When RbNa$_3$Li$_4$O$_4$ (space group Pm) is calculated with PBEsol, the mean separation ⟨d⟩ between rubidium and its 18 closest neighbors is 3.066 Å and the mean separation ⟨d⟩ between sodium and its 18 closest neighbors is 2.905 Å.
When the (10-10) surface of C14 HfAl2 (space group P63/mmc) (9.0 Å film) is calculated with PBE, the calculated E$_g$ is 0.0 eV.
We ran PET-OMat-S (machine-learned potential) on Si$_2$SeS$_3$ (space group C2) and found that its v$_t$ (polycrystal) is 2.485 km/s and its Debye temperature Θ$_D$ from the average sound velocity is 281.6 K.
We ran PBEsol on a (11$\bar{2}$0) slab of YSc (space group P$\bar{6}$m2) (3.4 Å thick) and found that its calculated E$_g$ is 0.0 eV.
When a (11$\bar{2}$0) slab of WC-type NbN (space group P$\bar{6}$m2) (8.8 Å thick) is calculated with optB88-vdW, the density of states N(E) averaged over approximately E$_F$ ± 0.2 eV is 0.572 states/eV per atom.
We ran r²SCAN on neutral antisite Sn on the Se sublattice (next to 1 Pt and 2 Sn) in a sheet of Sn$_2$ZrPtS$_4$Se$_4$ (36 atoms/cell) (remark: doubtful) and found that its E$_{vac}$ − E$_{VBM}$ is 6.0 eV.
We ran PBE on IrTe$_2$ (space group C2/m) and found that its unit cell dimension a is 20.16 Å, its lattice parameter b is 4.063 Å, its lattice parameter c is 5.418 Å, its ρ is 10.05 g/cm3, its avg. NN distance r$_{NN}$ is 2.657 Å and its cell angle beta (conventional cell) is 90.36 deg. As measured, IrTe2 (C2/m) has a = 19.945, b = 3.996, c = 5.313 Å (powder XRD, on the paper's own axes). As measured, IrTe2 (P-3m1) has a density of 10.3 g/cm³ (X-ray density).
We ran r²SCAN on CoNi3Si8 (space group Cmmm) and found that its density of states N(E) averaged over approximately E$_F$ ± 0.4 eV is 0.171 states/eV per atom.